Calculated properties

The (100) facet of Cs4PF in Pmn2_1 (5.7 Å thick film) was studied in DFT (PBEsol) (remark: doubtful), where its work function equals 1.61 eV. Within PET-OMat-S (machine-learned potential), the (001) facet of wulfenite (lead molybdate) in I4_1/a (12.0 Å thick film) is found to have a surface energy of 0.19 J/m². Within DFT (PBEsol), a Ni atom occupying a Si lattice site (next to 6 Co, 1 Pt and 6 Si) in Co3PtSi4 in R3 (doped with 12.5% nickel) is found to have a density of states within about 0.4 eV of the Fermi level of 0.572 states/eV per atom, a spin polarisation near the Fermi level of -10.77 %, a net spin moment of the cell of 0.924 μB and a largest spin moment on one atom of 0.155 μB. Within PET-MAD-S 1.6 (machine-learned potential), Pb3S2Se in P-3m1 is found to have a bulk modulus of 53 GPa. The (001) facet of scheelite-type yttrium orthovanadate (11.1 Å thick film) was studied in r2SCAN meta-GGA, where its calculated band gap equals 3.09 eV. Experiment gives bulk YVO4 (I41/amd) a band gap of 3.8 eV. Within PBE+D4, an isolated sheet of indium monoselenide in R3m (3 monolayers) is found to have an electron affinity of 4.80 eV. Experiment gives InSe (layered, R3m) an electron affinity of 4.45 eV (few layers). The (010) facet of LiCaN in Pnma (5.4 Å thick film) was studied in TPSS, where its ionization energy equals 3.19 eV. The (11-20) facet of wurtzite zinc sulfide in P6_3mc (5.8 Å thick film) was studied in DFT (PBE), where its ionization energy equals 6.24 eV. In experiments on ZnS (phase not stated), the ionisation energy is 7.6 eV. Li2NbBiO6 in R-3 was studied in HSE03, where its calculated smallest direct gap equals 2.896 eV. Within r²SCAN+D3(BJ), the (100) surface of KIn4 in I4/mmm (4.9 Å film) (remark: doubtful) is found to have a density of states within about 0.2 eV of the Fermi level of 0.393 states/eV per atom. Within DFT (PBEsol), the (010) facet of InGa2PSb2 in Imm2 (8.6 Å thick film) is found to have an ionization energy of 4.43 eV. Mg2ZnS3 in Immm was studied in r²SCAN+D3(BJ), where its calculated widest gap near the Fermi level equals 1.910 eV and its calculated gap between filled and empty levels equals 1.910 eV.